Calculated properties

Task: estimate the r2SCANh result for Cs2LuGaO4 (P1, triclinic).
Answer: static dielectric constant ε_0 10.7

Experimentally, Zn2TiO4 (alloy, Fd-3m) has a static permittivity of 20 (dielectric resonator).
Q: What does B3LYP give for Zn2TiO4 (P4122)?
A: The static dielectric constant ε_0 is 24.9.

When BaO (rocksalt, Fm-3m) is measured, the static permittivity is 34.
Task: estimate the r2SCAN result for BaO (P63/mmc).
Answer: static dielectric constant ε_0 19.6

Task: estimate the r2SCAN+U result for Nb3V5O20 (P4/n, tetragonal).
Answer: static dielectric constant ε_0 48.6